Calculated properties

Within GGA-PBEsol, monoclinic CoGe (100) (17.1 Å slab) is found to have a WF of 4.6 eV.
A (10-10) surface slab of ordered Ta<sub>0.5</sub>Nb<sub>0.5</sub>C (~8 Å thick, outermost C replaced by Si) was studied in GGA-PBE, where its WF equals 4.9 eV.
The (11-20) surface of Hf4C3N (space group R-3m) (8.1 Å film) was studied in GGA-PBEsol, where its WF equals 3.6 eV.
Within LDA, B2 AlNi (110) (6.0 Å slab) is found to have a WF of 5.0 eV. Experimentally, the (110) surface of AlNi (Pm-3m) has a work function of 4.81 eV (CsCl structure (B2), (110) face, photoemission low-energy cutoff).
Within GGA-PBEsol, a substitutional Al impurity at the Ti site in a sheet of ordered Zr<sub>0.5</sub>Ti<sub>0.5</sub>Se<sub>2</sub> (+0.5% in-plane biaxial strain, 25% Al doping) is found to have a WF of 5.7 eV.
Within GGA-PBEsol, a (110) surface slab of Nb (~9 Å thick, outermost Nb replaced by Ti) is found to have a WF of 4.1 eV.
tetragonal BiIn (100) (space group P4/nmm, no. 129) (12.4 Å slab) was studied in GGA-PBE, where its WF equals 4.0 eV.
A sheet of ZrSeTe (space group P3m1) (2 layers) was studied in PBE+D3(BJ) (remark: doubtful), where its WF equals 5.0 eV.
A (111) film of Al3Ag (about 9 Å thick, with Ga for the outermost Ag) was studied in GGA-PBE, where its WF equals 3.9 eV.
Within GGA-PBEsol, monoclinic PtIrMn<sub>2</sub> (001) (space group C2/m, no. 12) (4.3 Å slab) (remark: not the ground state) is found to have a WF of 4.8 eV.
I substituting for S in a sheet of MoS2 (12.5% I) was studied in WC (remark: doubtful), where its WF equals 4.6 eV.
cubic SnLiMg (110) (space group F-43m, no. 216) (4.5 Å slab) was studied in AM05, where its WF equals 3.3 eV.